SrCa2SnO (#123) / MACE-MPA-0 (machine-learned potential) / cell volume per atom 24.5 Å^3/atom
SrC6 (#166) / r2SCAN+SOC / cell volume per atom 11.4 Å^3/atom
RbIn4I5 (#87) / r2SCAN+rVV10 / cell volume per atom 42.4 Å^3/atom
B2NP (#122), pressure: 1.5 GPa / AM05 / cell volume per atom 8.5 Å^3/atom
V4MoAl (P4/mmm), at 4 GPa / DFT-r2SCAN / cell volume per atom 13.6 Å^3/atom
Sc2MnAuC (#123), pressure: 6 GPa / DFT-PBEsol (remark: not the ground state) / cell volume per atom 14.3 Å^3/atom
barium zincate (#152) / PBEsol+D3(BJ) / cell volume per atom 16.1 Å^3/atom [lab value: volume = 16.84 Å³/atom (diffraction)]
Ca4BiTe2Br (#139), pressure: 1.5 GPa / DFT-r2SCAN / cell volume per atom 31.1 Å^3/atom
CuIn3Sb2Te2 (P-4m2) / DFT-PBEsol / cell volume per atom 32.1 Å^3/atom
LaRuSi (P4/nmm) / DFT-PBEsol / cell volume per atom 20.8 Å^3/atom [lab value: volume = 20.92 Å³/atom (diffraction)]
Ba2Ca2Sb2O (#139) / SCAN / cell volume per atom 30.5 Å^3/atom
RhAuCuZn (Pmmm) / DFT (LDA) (remark: doubtful: it relaxed to a cell whose proportions differ from the given one's by over 8%) / cell volume per atom 13.3 Å^3/atom
TiFeO3 (#38) / DFT-PBEsol / cell volume per atom 11.4 Å^3/atom [lab value: TiFeO3 (R-3): volume = 10.53 Å³/atom (diffraction)]
Ba4Sr6PdPt (#12) / PET-OMAD-S (machine-learned potential) / cell volume per atom 47.2 Å^3/atom
MgCdTeS (#8) / DFT-r2SCAN / cell volume per atom 28.6 Å^3/atom
ThTeF2 (#59), uniaxially strained by -1.6% along [001] / Hartree-Fock / cell volume per atom 20.5 Å^3/atom